Simulation summary

* ZrTiO4 (space group C2), +3% (001) biaxial strain, out-of-plane dimension fixed: DD-PBE0 calculated band gap 4.89 eV [expt.: unstrained ZrTiO4 (alloy, Pbcn): band gap 3.65 eV (diffuse reflectance at room temperature)]
* Ir2CoCuAl4 (space group C222): PBEsol calculated band gap 0.00 eV
* KSrHgAs (space group F-43m): HSE06 calculated band gap 1.26 eV
* TiTaSb (space group I4/mmm): HSE03 calculated band gap 0.00 eV
* AlB3AsSb3 (space group Pmm2): r2SCAN+D4 calculated band gap 0.73 eV
* InGaAs2 (space group Cm): HISS calculated band gap 1.20 eV [expt.: Ga0.5In0.5As (alloy): band gap 0.8 eV (polycrystal, 100 K, direct, n = 5e16 to 2.5e18 cm-3, photoconductivity)]
* Pt2IrAg (space group Pmmm): rSCAN calculated band gap 0.00 eV
* Cd4ZnSeTe4 (space group R3m): HSE06 calculated band gap 1.26 eV